{"compound": "SrGeCO", "space_group": "P3m1", "method": "SCAN", "remark": "doubtful: it includes the strain energy of another functional's geometry", "ΔHf [eV/atom]": -0.83}
{"compound": "cubic lanthanum aluminate", "method": "DFT-PBEsol", "electron band mass [m0]": 0.52}
{"compound": "Al3Ga3As4P2", "space_group": "Cm", "method": "DFT-PBE", "average distance from the P site to its 4 nearest neighbors [Å]": 2.400}
{"compound": "silica", "space_group": "Pna21", "system": "applied [100]–[010] shear of +1.5%", "method": "optB88-vdW", "electron band mass [m0]": 0.55, "observed": "SiO2 (amorphous): electron mass 0.5 m_e (film, tunnelling effective mass, thermally grown thin oxide, Fowler-Nordheim tunnelling)"}
{"compound": "ordered GeS0.25Se0.5Te0.25", "space_group": "Pm", "system": "+4.5% strain applied along the [001] axis", "method": "GW (G0W0@PBE)", "calculated bandgap energy [eV]": 0.65}
{"compound": "ordered Sc0.5In0.5N", "space_group": "P4/mmm", "method": "PW91", "G_VRH [GPa]": 112.2, "VRH-averaged elastic modulus E [GPa]": 278.4, "stiffness matrix element C11 [GPa]": 357.9, "stiffness matrix element C12 [GPa]": 68.04, "stiffness matrix element C13 [GPa]": 121.5}
{"compound": "Sr2CoMnO5", "space_group": "P4/mmm", "method": "DFT-PBE", "unit-cell edge length a [Å]": 5.483, "unit-cell parameter c [Å]": 3.782, "density [g/cm³]": 5.392, "nearest-neighbor distance averaged over all atoms [Å]": 2.067, "minimum distance from O to its nearest neighbors [Å]": 1.882, "longest O–X distance (X = first-shell neighbor) [Å]": 1.995}
{"compound": "L12 Pd3Fe", "method": "SCAN", "total magnetic moment per atom [μ_B/atom]": 1.12, "observed": "saturation moment per atom 1 μB (Cu3Au type, approximate value)"}
{"compound": "ordered CdS0.6Se0.2Te0.2", "space_group": "Imm2", "method": "vdW-DF", "cell volume per atom [A^3/atom]": 29.7}
{"compound": "niobium phosphide", "space_group": "P-6m2", "method": "SCAN", "electronic DOS in a window of about ±0.2 eV centered on the Fermi energy [states/eV per atom]": 0.212, "average Fermi velocity [10⁵ m/s]": 3.557}
{"compound": "ordered WS1.5Se0.5", "space_group": "Pmm2", "system": "+1% strain applied along the [001] axis", "method": "HSE06@PBE", "calculated bandgap energy [eV]": 1.31}
{"compound": "R8 Si", "space_group": "R-3", "method": "spline MEAM (force field)", "remark": "doubtful: this method may have relaxed the cell to another structure than the given one", "cell volume per atom [A^3/atom]": 17.0, "observed": "Si (Fd-3m): volume 20.02 Å³/atom (diffraction)"}
{"compound": "intermetallic Fe3CoAu2", "space_group": "P3m1", "method": "PET-OMat-S (machine-learned potential)", "lowest zone-center optical phonon frequency (negative if imaginary) [cm^-1]": -43.61}
{"compound": "NbV2In", "space_group": "Ama2", "system": "+1.5% biaxial strain in the (001) plane", "method": "DFT-PBE", "cell volume per atom [A^3/atom]": 16.9}
{"compound": "TlAlNP", "space_group": "R3m", "system": "3 GPa", "method": "DFT-PBEsol", "calculated bandgap energy [eV]": 0.00}
{"compound": "Cs3HI2", "space_group": "P4/mmm", "method": "GW (G0W0@PBE)", "calculated minimum direct band gap [eV]": 4.936}